Co2NiAl3 intermetallic in No. 164 was studied in DFT (PBE), where its formation enthalpy equals -0.60 eV/atom.
Within DFT (PBE), ordered Ta0.25Nb0.75Bi in No. 25 (at a pressure of 1.5 GPa) is found to have a volume of 22.9 Å^3/atom.
palladium bismuth aluminum iodide (Pd3Bi2AlI2) in No. 119 was studied in PBE+D3(BJ), where its density of states N(E) averaged over approximately E_F ± 0.2 eV equals 0.385 states/eV per atom.
HfTi3Si4 in Pm (-2% biaxial strain in the (001) plane) was studied in DFT (PBEsol), where its volume equals 14.8 Å^3/atom.
Within rev-vdW-DF2, InBN2 in Pmmn is found to have a volume of 11.3 Å^3/atom.
Within HSE06 hybrid DFT, yttrium scandium indium nitride (YSc2In3N6) in No. 5 is found to have a theoretical band gap of 2.71 eV.
Within DFT (PBE), tantalum titanium palladium silicide (TaTi2PdSi4) in No. 47 (at a pressure of 20 GPa) is found to have a density of states N(E) averaged over approximately E_F ± 0.2 eV of 0.591 states/eV per atom.
Within PET-MAD-S 1.6 (machine-learned potential), ScAuZn intermetallic in No. 194 is found to have a K_0 of 102 GPa.
Within DFT (PBE), lead hafnium tin oxide (Pb2HfSnO6) in No. 107 (remark: doubtful: it includes the strain energy of another functional's geometry) is found to have a formation enthalpy of -1.98 eV/atom.
Within rigid-ion Morse (force field), fluorite-type SnO2 is found to have a K_0 of 233 GPa. In experiments on SnO2 (rutile, P42/mnm), the bulk modulus is 212.3 GPa.
V2Ni intermetallic in No. 225 (at a pressure of 3 GPa) was studied in MEAM (force field), where its volume equals 15.4 Å^3/atom.
Within DFT (PBE), Al4NPSb2 in R3m is found to have a density of states N(E) averaged over approximately E_F ± 0.2 eV of 0.173 states/eV per atom.
Within WC, WO3 in P4/nmm (-1.6% biaxial strain in the (001) plane) is found to have a strain energy per atom of 10.25 meV atom⁻¹ and an average in-plane stress (σ_xx + σ_yy)/2 (tensile > 0) of -7.372 GPa.
Within CHGNet 0.3.0 (machine-learned potential), B20 RuSi ((001)-plane biaxial strain: +1.5%, cell clamped out of plane) (remark: without LO-TO splitting) is found to have a maximum zone-center phonon frequency (no LO-TO splitting) of 222 cm⁻¹.
BaPbO3 in Imma (-0.5% uniaxial strain along [100]) was studied in r2SCAN meta-GGA, where its d_max from O to its first coordination shell equals 2.178 Å and its mean lateral strain ε_lat equals 0.126 %.
lead zirconium ruthenium oxide (Pb2ZrRuO6) in No. 160 (in the unit cell of Pb2ZrSnO6) was studied in DFT (PBE), where its magnetic moment equals 0.20 μ_B/atom.
Within DFT (PBE), MnFePd3Ni3 in Amm2 (-0.75% uniaxial strain along [010]) is found to have a lattice parameter a of 3.753 Å, a lattice parameter b of 7.506 Å, a c-axis lattice parameter of 7.451 Å, a density of 9.591 g/cm³, an average distance from each atom to its closest neighbor of 2.584 Å and a shortest Mn–neighbor distance in the first coordination shell of 2.583 Å.
Within vdW-DF-cx, NiAs-type NiSe (under biaxial strain of -2% in the (11-20) plane) is found to have a density of states N(E) averaged over approximately E_F ± 0.2 eV of 0.681 states/eV per atom, a strain energy per atom of 6.243 meV atom⁻¹ and an average in-plane stress (σ_xx + σ_yy)/2 (tensile > 0) of -3.217 GPa.
Within r2SCAN meta-GGA, calcium manganese gallium fluoride (Ca2MnGaF9) in No. 4 is found to have a magnetic moment of 0.39 μ_B/atom.
chalcopyrite ZnSiP2 was studied in LAK, where its theoretical lowest direct band-gap energy E_dir equals 1.936 eV. In experiments on ZnSiP2 (I-42d), the smallest direct gap is 2.96 eV (chalcopyrite, 298 K, at Gamma).
Within DFT (PBEsol), lithium calcium gallium arsenide (LiCaGaAs2) in No. 156 (under biaxial strain of -1.2% in the (0001) plane) is found to have a lattice parameter a of 4.108 Å, a c-axis lattice parameter of 6.995 Å, a density of 4.330 g/cm³, an average distance from each atom to its closest neighbor of 2.552 Å, a shortest Ca–neighbor distance in the first coordination shell of 2.859 Å and a d_max from Ca to its first coordination shell of 3.338 Å.
Within RPBE, Pt5RuGe2Si in Pm (+2% biaxial strain in the (100) plane) is found to have a density of states N(E) averaged over approximately E_F ± 0.2 eV of 0.502 states/eV per atom.
Within DFT (PBE), an ultrathin sheet of chromium niobium telluride (CrNbTe4) (+4% equibiaxial in-plane strain) (remark: doubtful) is found to have a strain energy per atom of 20.02 meV atom⁻¹.
Within DFT-LDA, magnesium iron telluride (Mg3FeTe4) in No. 115 (under biaxial strain of +1.2% in the (110) plane) is found to have a lattice parameter a of 4.404 Å, a c-axis lattice parameter of 12.55 Å, a density of 4.361 g/cm³, an average distance from each atom to its closest neighbor of 2.676 Å, a shortest Te–neighbor distance in the first coordination shell of 2.540 Å and a d_max from Te to its first coordination shell of 2.777 Å.
potassium bismuth titanium oxide (KBiTi2O6) in No. 38 was studied in DFT (PBEsol), where its directionally averaged hole effective mass (harmonic mean) equals 1.536 mₑ.
ZrMnNi2 intermetallic in No. 6 (in the unit cell of ZrTiNi2) was studied in DFT (PBEsol), where its average distance from each atom to its closest neighbor equals 2.528 Å and its avg. NN distance at the Mn site (7 neighbors) equals 2.609 Å.
Within rev-vdW-DF2, ordered Ta0.5Nb0.5P in No. 25 ([001], [010] shear strain component = +1.8%) (remark: doubtful) is found to have a mean magnitude of the group velocity on the Fermi surface of 3.155 10⁵ m/s.
Within DFT (PBEsol), rutile MnF2 in P42/mnm is found to have a lattice parameter a of 4.852 Å, a c-axis lattice parameter of 3.277 Å, a density of 4.000 g/cm³ and an average distance from each atom to its closest neighbor of 2.080 Å. Experimentally, MnF2 (P42/mnm) has a = 4.87, c = 3.31 Å (tetragonal) and a density of 3.98 g/cm³ (single crystal).
rutile FeF2 (-0.5% [001] uniaxial strain) was studied in SevenNet-0 (machine-learned potential) (remark: without LO-TO splitting), where its maximum zone-center phonon frequency (no LO-TO splitting) equals 362 cm⁻¹. As measured, unstrained FeF2 (P42/mnm) has a highest zone-centre phonon of 494 cm⁻¹ (Raman).
hafnium titanium niobium nitride (Hf2TiNbN4) in No. 47 (under biaxial strain of -2% in the (100) plane) was studied in DFT (PBEsol), where its d_max from N to its first coordination shell equals 2.245 Å and its perpendicular strain ε_⊥ along the (100) normal equals 1.614 %.
Within DFT (PBEsol), KBiHf2O6 in Amm2 (at 8 GPa) is found to have a lattice parameter a of 8.119 Å, a lattice parameter b of 5.670 Å, a c-axis lattice parameter of 5.764 Å, a density of 8.775 g/cm³ and an average distance from each atom to its closest neighbor of 2.105 Å.
Within DFT (PBEsol), BiFeSrBaO6 in No. 216 (under biaxial strain of +1.2% in the (001) plane) (remark: not the ground state) is found to have a magnetic moment of 0.30 μ_B/atom.